Calculated properties

Formula & Symmetry & System & Method & Result & lab value \\
\hline
MgPb2I6 & C2/m & +3% uniaxial strain along [010] & v2-sregTM & calculated min. direct gap 2.890 eV & - \\
aluminum tantalum oxide (AlTaO$_{4}$) & Cmmm & fixed GaTaO$_{4}$ cell & HSE06 & calculated min. direct gap 3.468 eV & - \\
Cu$_{2}$Al$_{2}$Se$_{3}$Te & C2 & - & r²SCANh+SOC & calculated min. direct gap 1.988 eV & - \\
GeTiO$_{4}$ & P2/c & fixed GeSiO$_{4}$ cell & HSE06 & calculated min. direct gap 4.782 eV & - \\
magnesium lead selenide (MgPb$_{2}$Se$_{3}$) & P$\bar{3}$m1 & - & GGA-PBEsol & calculated min. direct gap 0.431 eV & - \\
wurtzite GaN & - & ε$_{biax}$ = +2% in the (10$\bar{1}$0) plane & HSE06 & calculated min. direct gap 2.883 eV; strain energy per atom 11.42 meV/atom; avg. in-plane stress (+ = tension) 7.783 GPa & unstrained GaN (2H, P63mc): band gap 3.4 eV \\
potassium vanadium oxide (K$_{3}$VO$_{4}$) & Imm2 & - & HSE06 & calculated min. direct gap 4.527 eV; harmonic mean of the directional hole effective masses 2.947 m_e & - \\
magnesium gallium selenide (MgGa$_{2}$Se$_{4}$) & I$\bar{4}$2m & - & HSE06 & calculated min. direct gap 2.199 eV & MgGa2Se4 (defect chalcopyrite-like, tetragonal, I-4): band gap 2.96 eV (powder, 300 K, UV-Vis-NIR diffuse reflectance) \\